First-principles data

CsRb3K2As2 (P3m1, no. 156) (uniaxial [0001] strain of -1%) was studied in r2SCAN meta-GGA, where its length of lattice vector a equals 5.913 Å, its unit-cell edge length c equals 10.94 Å, its ρ_calc equals 3.095 g/cm^3, its mean NN distance equals 3.514 Å, its distance from arsenic to the closest atom in its first coordination shell equals 3.414 Å and its distance from arsenic to the furthest atom in its first coordination sphere equals 3.886 Å. Within HSE06 hybrid DFT, chalcopyrite CuAlSe2 (uniaxial [110] strain of +0.75%) is found to have a length of lattice vector a of 5.658 Å, a unit-cell edge length c of 11.00 Å, a ρ_calc of 4.688 g/cm^3, a mean NN distance of 2.414 Å, a distance from selenium to the closest atom in its first coordination shell of 2.402 Å and a distance from selenium to the furthest atom in its first coordination sphere of 2.454 Å. In the lab, unstrained CuAlSe2 (I-42d) shows a = 5.607 Å. In the lab, unstrained CuAlSe2 (chalcopyrite, I-42d) shows a density of 4.7 g/cm³. Fe3PtCo2 (Cmmm) was studied in DFT (PBEsol), where its length of lattice vector a equals 3.635 Å, its lattice parameter b equals 10.83 Å, its unit-cell edge length c equals 3.570 Å, its ρ_calc equals 11.35 g/cm^3 and its mean NN distance equals 2.495 Å. Within r²SCAN+D3(BJ), 1T-PtSe2 (P-3m1) is found to have a length of lattice vector a of 3.729 Å, a unit-cell edge length c of 5.234 Å, a ρ_calc of 9.298 g/cm^3, a mean NN distance of 2.513 Å and an average distance from Se to its 3 nearest neighbors of 2.513 Å. When it is measured, a = 3.724, c = 5.062 Å (trigonal, C6) and the density is 9.53 g/cm³. In5Ga2P5As2 (R3m, no. 160) ((0001) in-plane biaxial strain of +0.75%) was studied in HSE06 hybrid DFT, where its length of lattice vector a equals 4.158 Å, its unit-cell edge length c equals 70.67 Å, its ρ_calc equals 4.793 g/cm^3, its mean NN distance equals 2.495 Å, its distance from arsenic to the closest atom in its first coordination shell equals 2.522 Å and its distance from arsenic to the furthest atom in its first coordination sphere equals 2.645 Å. Within r2SCAN meta-GGA, La3YO (Pm-3m, no. 221) is found to have a length of lattice vector a of 5.193 Å, a ρ_calc of 6.185 g/cm^3, a mean NN distance of 2.812 Å, a distance from oxygen to the closest atom in its first coordination shell of 2.597 Å and a distance from oxygen to the furthest atom in its first coordination sphere of 2.597 Å. Cs2TlVSe4 (I-42m, no. 121) (uniaxial [110] strain of -1.5%) was studied in HSE06 hybrid DFT, where its length of lattice vector a equals 8.661 Å, its unit-cell edge length c equals 7.830 Å, its ρ_calc equals 4.735 g/cm^3, its mean NN distance equals 2.704 Å, its distance from selenium to the closest atom in its first coordination shell equals 2.269 Å and its distance from selenium to the furthest atom in its first coordination sphere equals 2.276 Å. Cd3ZnS2Se2 (P3m1, no. 156) was studied in r2SCAN meta-GGA, where its length of lattice vector a equals 4.157 Å, its unit-cell edge length c equals 13.66 Å, its ρ_calc equals 5.073 g/cm^3 and its mean NN distance equals 2.516 Å. HfTi2Te6 (P-31m) was studied in r²SCAN+D3(BJ), where its length of lattice vector a equals 6.669 Å, its unit-cell edge length c equals 6.608 Å, its ρ_calc equals 6.783 g/cm^3, its mean NN distance equals 2.788 Å, its distance from hafnium to the closest atom in its first coordination shell equals 2.848 Å and its distance from hafnium to the furthest atom in its first coordination sphere equals 2.848 Å. ZrV2S4Se2 (P-3m1, no. 164) ((0001) in-plane biaxial strain of -1.5%) was studied in rVV10, where its length of lattice vector a equals 3.455 Å, its unit-cell edge length c equals 17.75 Å, its ρ_calc equals 4.338 g/cm^3, its mean NN distance equals 2.476 Å, its distance from vanadium to the closest atom in its first coordination shell equals 2.385 Å and its distance from vanadium to the furthest atom in its first coordination sphere equals 2.563 Å. B2NP (R3m) was studied in r2SCAN meta-GGA, where its length of lattice vector a equals 2.915 Å, its unit-cell edge length c equals 28.54 Å, its ρ_calc equals 3.158 g/cm^3, its mean NN distance equals 1.688 Å, its distance from nitrogen to the closest atom in its first coordination shell equals 1.537 Å and its distance from nitrogen to the furthest atom in its first coordination sphere equals 1.757 Å. In2S3 (C2/m, no. 12) was studied in r2SCAN meta-GGA, where its length of lattice vector a equals 6.572 Å, its lattice parameter b equals 11.39 Å, its unit-cell edge length c equals 6.594 Å, its ρ_calc equals 4.662 g/cm^3, its mean NN distance equals 2.579 Å and its lattice angle β of the conventional cell equals 109.8 deg. Experiment gives In2S3 (I41/amd) a density of 4.63 g/cm³. Within HSE06 hybrid DFT, alpha-cristobalite GeO2 is found to have a length of lattice vector a of 5.091 Å, a unit-cell edge length c of 7.227 Å and a ρ_calc of 3.710 g/cm^3. Experimentally, it has a = 4.99, c = 7.06 Å (α-cristobalite type). Experimentally, GeO2 (phase not stated) has a density of 4.228 g/cm³ (given as specific gravity). Within r2SCAN meta-GGA, NbMoPd (P4/nmm, no. 129) ((001) in-plane biaxial strain of -1%) is found to have a length of lattice vector a of 3.208 Å, a unit-cell edge length c of 9.358 Å, a ρ_calc of 10.19 g/cm^3, a mean NN distance of 2.692 Å, a distance from palladium to the closest atom in its first coordination shell of 2.678 Å and a distance from palladium to the furthest atom in its first coordination sphere of 3.208 Å. In3GaSe3S (R3m, no. 160) (at p = 2 GPa) was studied in r²SCAN+D3(BJ), where its length of lattice vector a equals 3.866 Å, its unit-cell edge length c equals 48.03 Å, its ρ_calc equals 5.474 g/cm^3, its mean NN distance equals 2.548 Å, its distance from gallium to the closest atom in its first coordination shell equals 2.486 Å and its distance from gallium to the furthest atom in its first coordination sphere equals 2.587 Å. Li3PSe4 (Pmn21, no. 31) was studied in r2SCAN meta-GGA, where its length of lattice vector a equals 8.185 Å, its lattice parameter b equals 6.920 Å, its unit-cell edge length c equals 6.550 Å, its ρ_calc equals 3.291 g/cm^3, its mean NN distance equals 2.327 Å and its distance from phosphorus to the closest atom in its first coordination shell equals 2.209 Å. MnCo2Ga3 (P4/mmm, no. 123) ((110) in-plane biaxial strain of -3.6%) was studied in r2SCAN meta-GGA, where its length of lattice vector a equals 2.775 Å, its unit-cell edge length c equals 9.178 Å, its ρ_calc equals 8.994 g/cm^3, its mean NN distance equals 2.415 Å, its distance from manganese to the closest atom in its first coordination shell equals 2.543 Å and its distance from manganese to the furthest atom in its first coordination sphere equals 2.775 Å. Within r²SCAN+D3(BJ), ZnBiI (Cmcm, no. 63) (uniaxial [001] strain of -0.8%) is found to have a length of lattice vector a of 4.779 Å, a lattice parameter b of 21.06 Å, a unit-cell edge length c of 4.259 Å, a ρ_calc of 6.218 g/cm^3, a mean NN distance of 2.680 Å and a distance from zinc to the closest atom in its first coordination shell of 2.673 Å. Within r2SCAN meta-GGA, Y2Si3 (Imm2) is found to have a length of lattice vector a of 3.865 Å, a lattice parameter b of 4.035 Å, a unit-cell edge length c of 13.78 Å, a ρ_calc of 4.049 g/cm^3 and a mean NN distance of 2.582 Å. Within r2SCAN meta-GGA, In4HgSeTe2 (P2/m) is found to have a length of lattice vector a of 7.247 Å, a lattice parameter b of 4.352 Å, a unit-cell edge length c of 7.620 Å, a ρ_calc of 7.276 g/cm^3, a mean NN distance of 2.984 Å and a lattice angle β of the conventional cell of 109.3 deg. SiCN2 (Pmn21, no. 31) ((001) in-plane biaxial strain of +1%) was studied in r2SCAN meta-GGA, where its length of lattice vector a equals 2.660 Å, its lattice parameter b equals 4.472 Å, its unit-cell edge length c equals 6.084 Å, its ρ_calc equals 3.126 g/cm^3, its mean NN distance equals 1.542 Å and its distance from carbon to the closest atom in its first coordination shell equals 1.460 Å. Within r2SCAN meta-GGA, MgPt2In (P4/mmm, no. 123) is found to have a length of lattice vector a of 4.182 Å, a unit-cell edge length c of 3.774 Å, a ρ_calc of 13.32 g/cm^3 and a mean NN distance of 2.817 Å. Within HSE06 hybrid DFT, CdGeP2 chalcopyrite is found to have a length of lattice vector a of 5.762 Å, a unit-cell edge length c of 10.84 Å, a ρ_calc of 4.558 g/cm^3, a mean NN distance of 2.394 Å, a distance from cadmium to the closest atom in its first coordination shell of 2.567 Å and a distance from cadmium to the furthest atom in its first coordination sphere of 2.567 Å. Experiment gives it a = 5.741, c = 10.775 Å (chalcopyrite, 298 K) and a density of 4.626 g/cm³ (chalcopyrite, single crystal, directly measured density). Within r2SCAN meta-GGA, B2CO (I-42d) (at 10 GPa) is found to have a length of lattice vector a of 3.667 Å, a unit-cell edge length c of 7.394 Å, a ρ_calc of 3.315 g/cm^3, a mean NN distance of 1.573 Å, a distance from oxygen to the closest atom in its first coordination shell of 1.634 Å and a distance from oxygen to the furthest atom in its first coordination sphere of 1.634 Å.